A (11-20)-oriented surface of ordered Mg₀.₅Cd₀.₅S₀.₅Se₀.₅ [No. 156] (film 10.4 angstroms in thickness) was studied in RPBE+D3, where its calculated minimum direct band gap equals 2.107 eV.

An atomically thin sheet of tungsten disulfide [No. 194] (1L nanosheet) was studied in r²SCAN+rVV10, where its calculated minimum direct band gap equals 2.052 eV. Experiment gives WS2 (P63/mmc) a smallest direct gap of 1.97 eV (roughly, as the A exciton's energy, at an unstated temperature, by spectroscopic ellipsometry, on exfoliated multilayer flakes).

An atomically thin sheet of MoSSe [No. 8] (2L) was studied in HSE06@PBE, where its calculated minimum direct band gap equals 1.972 eV.

Within PBEsol, a (11-20)-oriented surface of AlBN₂ [No. 156] (film 8.6 angstroms in thickness) is found to have a calculated minimum direct band gap of 2.721 eV.

The (110) surface of GeSiO4 [I41md] (8.6 Å film) was studied in LDA, where its calculated minimum direct band gap equals 2.911 eV.

Within HSE06@PBE, the (11-20) surface of Pb3SSeTe [P3m1] (8.6 Å film) is found to have a calculated minimum direct band gap of 1.576 eV.

Within HSE06@PBE, a sheet of ZnGeBr6 [R3] (1 layer) is found to have a calculated minimum direct band gap of 2.485 eV.

Within BLYP, titanium orthosilicate [No. 65] is found to have a calculated minimum direct band gap of 1.064 eV.

Within HSE06, the (11-20) surface of MgCdSe2 [R3m] (4.3 Å film) is found to have a calculated minimum direct band gap of 3.380 eV.

Within HSE06, Mg2SnSiN4 [I-4] is found to have a calculated minimum direct band gap of 3.736 eV.

Within HSEsol, a (110)-oriented surface of zinc-blende Si₀.₅Ge₀.₅ (7.9 Å layer with hydrogen surface passivation) is found to have a calculated minimum direct band gap of 1.848 eV.

Within HSE06@PBE, an atomically thin sheet of beta-magnesium chloride [No. 164] (4L) is found to have a calculated minimum direct band gap of 7.106 eV. As measured, bulk MgCl2 (R-3m) has a band gap of 9.2 eV.

In3AlP4 [P3m1] was studied in HSE06@PBE, where its calculated minimum direct band gap equals 1.865 eV. When In3AlP4 (alloy, P63mc) is measured, the band gap is 2.05 eV (nanostructure, 300 K, cathodoluminescence).

The (100) surface of Al5PAs4 [Imm2] (6.0 Å film) was studied in HSE06+D3(BJ), where its calculated minimum direct band gap equals 1.133 eV.

Within HSE06@PBE, a (11-20)-oriented surface of AlGa₂P₂As [No. 156] (film 7.8 angstroms in thickness) is found to have a calculated minimum direct band gap of 2.211 eV.

The (100) surface of GeSi5 [Imm2] (5.8 Å film, hydrogen-capped) was studied in HSE06@PBE, where its calculated minimum direct band gap equals 2.192 eV.

An atomically thin sheet of indium monoselenide [No. 160] (3L) was studied in LDA, where its calculated minimum direct band gap equals 0.732 eV. When bulk InSe (rhombohedral, R3m) is measured, the smallest direct gap is 1.35 eV.

PtAsF [No. 156] was studied in GLLB-SC, where its calculated minimum direct band gap equals 2.051 eV.

Within PBEsol, LaSO [No. 64] is found to have a calculated minimum direct band gap of 1.894 eV.

Within HSEsol, PtKCsCl₃Br₃ [No. 160] is found to have a calculated minimum direct band gap of 2.736 eV.

Within PBE, monoclinic GaInO₃ is found to have a calculated minimum direct band gap of 1.637 eV. When it is measured, the band gap is 3.3 eV (β-Ga2O3 type, approximate).

A (110) film of HgSe (about 9 Å thick, with S for the outermost Se) was studied in HSE06, where its calculated minimum direct band gap equals 1.311 eV.

Within HSE06@PBE, hafnium trisulfide [No. 11] is found to have a calculated minimum direct band gap of 2.044 eV. When HfS3 (monoclinic ZrSe3-type, P21/m) is measured, the smallest direct gap is 2.3 eV (nanostructure, UV-vis-NIR absorption).

Ge3Si [P3m1] was studied in HSE06, where its calculated minimum direct band gap equals 0.697 eV.

Within AM05, a (11-20)-oriented surface of ordered Cd₀.₅Hg₀.₅Te [No. 156] (film 6.9 angstroms in thickness) is found to have a calculated minimum direct band gap of 1.750 eV.

A (100)-oriented surface of NbTaO₅ [No. 31] (film 3.9 angstroms in thickness) was studied in PBEsol, where its calculated minimum direct band gap equals 2.691 eV.

Within PBE, a (11-20)-oriented surface of ordered Cd₀.₅Hg₀.₅S₀.₅Te₀.₅ [No. 156] (film 8.9 angstroms in thickness) is found to have a calculated minimum direct band gap of 1.067 eV.

A (010)-oriented surface of ordered Sn₀.₅Ge₀.₅Te [No. 8] (film 4.3 angstroms in thickness) was studied in LAK, where its calculated minimum direct band gap equals 0.704 eV.

Within optB88-vdW, an atomically thin sheet of Sn₂HfS₄Se₂ [No. 8] (2L) is found to have a calculated minimum direct band gap of 1.050 eV.

A (0001)-oriented surface of lutetium oxide [No. 164] (film 11.3 angstroms in thickness) was studied in PBE, where its calculated minimum direct band gap equals 3.909 eV. Experiment gives bulk Lu2O3 (cubic, Ia-3) a band gap of 5.8 eV.

Within r2SCAN, the (11-20) surface of Ge7C [P3m1] (9.5 Å film) is found to have a calculated minimum direct band gap of 0.253 eV.

Within PBE, TiGeO4 [Cmmm] is found to have a calculated minimum direct band gap of 1.105 eV.